We ran AM05 on a Ni-on-Zr substitution in ZrGeO4 (I41/a, #88) (1 in every 4 substituted) and found that its theoretical maximum bandgap in the neighbourhood of the Fermi energy is 2.931 eV and its theoretical E_gap (HOMO-LUMO) is 0.523 eV.
When HfGe3O8 (P2/m, #10) is calculated with DD-r²SCANH, the theoretical maximum bandgap in the neighbourhood of the Fermi energy is 4.507 eV and the theoretical E_gap (HOMO-LUMO) is 4.507 eV.
When a neutral F monovacancy in α-cristobalite BeF2 (P41212, #92) (48-atom host supercell) is calculated with DSH, the theoretical maximum bandgap in the neighbourhood of the Fermi energy is 7.815 eV, the theoretical E_gap (HOMO-LUMO) is 6.701 eV, the total magnetic moment per cell is 1 μ_B and the maximum atom-resolved spin moment is 0.062 μ_B.
We ran HSE06 on Pt substituting for Al in 2H-CuAlO2 (P63/mmc) (1 in 8) and found that its theoretical maximum bandgap in the neighbourhood of the Fermi energy is 2.257 eV.
When cinnabar-type HgTe is calculated with r²SCAN-L, the theoretical maximum bandgap in the neighbourhood of the Fermi energy is 0.833 eV and the theoretical E_gap (HOMO-LUMO) is 0.833 eV. Experiment gives HgTe (F-43m) a band gap of 0 eV (a semimetal, at an unstated temperature).
We ran HISS on a Hf-on-Sn substitution in 1T-SnSe2 (P-3m1, #164) (x_Hf = 5.56%) and found that its theoretical maximum bandgap in the neighbourhood of the Fermi energy is 1.722 eV and its theoretical E_gap (HOMO-LUMO) is 1.722 eV. As measured, undoped SnSe2 (P-3m1) has a band gap of 1.31 eV (indirect absorption edge at 5-300 K).
We ran DD-RSH-CAM on a Ca-on-Sc substitution (site 1 of 2) in Sc2TiO5 (Cmc21, #36) (1 in every 12 substituted) (remark: doubtful) and found that its theoretical maximum bandgap in the neighbourhood of the Fermi energy is 4.451 eV.
We ran HSE06 on a substitutional Mo atom (site 3 of 3) in open-framework Si (Si24) (1 in every 36 substituted) and found that its theoretical maximum bandgap in the neighbourhood of the Fermi energy is 0.797 eV, its theoretical E_gap (HOMO-LUMO) is 0.797 eV, its total magnetic moment per cell is 2 μ_B and its maximum atom-resolved spin moment is 1.739 μ_B. Measurements on undoped Si (Si24, orthorhombic, Cmcm) find a band gap of 1.3 eV (direct, approximate value).
When GdScO3 (Pnma, #62) is calculated with HSE06, the theoretical maximum bandgap in the neighbourhood of the Fermi energy is 6.127 eV, the theoretical E_gap (HOMO-LUMO) is 6.127 eV and the maximum atom-resolved spin moment is 6.863 μ_B.
We ran B1WC on a neutral Si monovacancy in Zn2GeSiN4 (I-42m, #121) (40-atom host supercell) (remark: doubtful) and found that its theoretical maximum bandgap in the neighbourhood of the Fermi energy is 1.221 eV.
When a Si-on-Ga substitution in GaVO4 (Pnc2, #30) (x_Si = 25%) is calculated with PBEsol, the theoretical maximum bandgap in the neighbourhood of the Fermi energy is 1.669 eV and the theoretical E_gap (HOMO-LUMO) is 0.000 eV.
When AgVF6 (R-3, #148) is calculated with HSE06 (remark: doubtful: it relaxed to a cell whose proportions differ from the given one's by over 8%), the theoretical maximum bandgap in the neighbourhood of the Fermi energy is 2.831 eV and the theoretical E_gap (HOMO-LUMO) is 2.831 eV.
When a neutral I-on-Br antisite in Li2H4O2BrI (Pmm2, #25) (40-atom host supercell) is calculated with r²SCAN, the theoretical maximum bandgap in the neighbourhood of the Fermi energy is 4.453 eV and the theoretical E_gap (HOMO-LUMO) is 4.453 eV.
When an I-on-S substitution (next to 3 Zr) in HfZrSSe3 (P3m1, #156) (1 in every 6 substituted) is calculated with DD-RSH-CAM (remark: doubtful), the theoretical maximum bandgap in the neighbourhood of the Fermi energy is 0.475 eV, the total magnetic moment per cell is 0.500 μ_B and the maximum atom-resolved spin moment is 0.107 μ_B.
We ran HSE06 on NbIrCuAl (F-43m, #216) and found that its theoretical maximum bandgap in the neighbourhood of the Fermi energy is 0.570 eV and its theoretical E_gap (HOMO-LUMO) is 0.570 eV.
We ran r²SCAN on a vanadium-on-Cu substitution in hexagonal beta-CuCNS (1 in every 8 substituted) and found that its theoretical maximum bandgap in the neighbourhood of the Fermi energy is 0.655 eV and its theoretical E_gap (HOMO-LUMO) is 0.000 eV. When undoped CuCNS (P63mc) is measured, the band gap is 3.6 eV.
We ran HSE06 on SrLa2SnO6 (R3, #146) and found that its theoretical maximum bandgap in the neighbourhood of the Fermi energy is 5.108 eV and its theoretical E_gap (HOMO-LUMO) is 5.108 eV.
We ran LDA on a neutral Br-on-N antisite in Li5NBr2 (Immm, #71) (40-atom host supercell) and found that its theoretical maximum bandgap in the neighbourhood of the Fermi energy is 1.905 eV and its theoretical E_gap (HOMO-LUMO) is 0.000 eV.
We ran DD-r²SCANH on wurtz-stannite Ag2CdSiS4 and found that its theoretical maximum bandgap in the neighbourhood of the Fermi energy is 2.659 eV and its theoretical E_gap (HOMO-LUMO) is 2.659 eV. In experiments on Ag2CdSiS4 (Pmn21), the band gap is 2.56 eV (powder, diffuse reflectance).
When Rh substituting for Mg in Mg2SiO4 (Fd-3m) (1 in 8) is calculated with r²SCAN+D3(BJ)-ATM (remark: doubtful), the theoretical maximum bandgap in the neighbourhood of the Fermi energy is 0.819 eV. As measured, undoped Mg2SiO4 (forsterite, Pnma) has an optical gap of 7.5 eV (single crystal, onset of absorption, possibly excitonic, band gap may be higher, optical transmission).
When Tl substituting for Cd in CdZn2Te3 (Cc) (1 in 6) is calculated with HSE06, the theoretical maximum bandgap in the neighbourhood of the Fermi energy is 0.803 eV and the theoretical E_gap (HOMO-LUMO) is 0.000 eV.
We ran SG4 on a Ge-on-Sn substitution in LN-type ZnSnO3 (1 in every 8 substituted) and found that its theoretical maximum bandgap in the neighbourhood of the Fermi energy is 1.218 eV and its theoretical E_gap (HOMO-LUMO) is 1.218 eV. As measured, undoped ZnSnO3 (R3c) has a band gap of 3.4 eV.
When 3C-SiC (F-43m, #216) is calculated with WC, the theoretical maximum bandgap in the neighbourhood of the Fermi energy is 1.274 eV and the theoretical E_gap (HOMO-LUMO) is 1.274 eV. When it is measured, the band gap is 2.23 eV (3C).
When a Zn-on-Li substitution in NaLiPo (P4/nmm, #129) (1 in every 8 substituted) is calculated with r²SCAN, the theoretical maximum bandgap in the neighbourhood of the Fermi energy is 1.018 eV and the theoretical E_gap (HOMO-LUMO) is 0.000 eV.